Computed values

With WC, we obtain for the (11-20) surface of NiRu intermetallic (R-3m) (5.2-Å-thick slab) a surface energy σ of 3.15 J/m^2.
Calculations on scheelite LaNbO4 with PBE0@PBE yield a calculated minimum vertical band gap of 6.954 eV. Experiment gives LaNbO4 (monoclinic fergusonite, C2/c) a band gap of 4.35 eV (powder, UV-vis diffuse reflectance).
With MACE-MPA-0+D3(BJ) (machine-learned potential), we obtain for the (010) surface of In2GaP3 (Imm2) (18.2 Å film) a surface energy σ of 0.85 J/m^2.
With PBEsol, we obtain for SnSiO4 (Pc) a formation energy per atom of -2.11 eV per atom.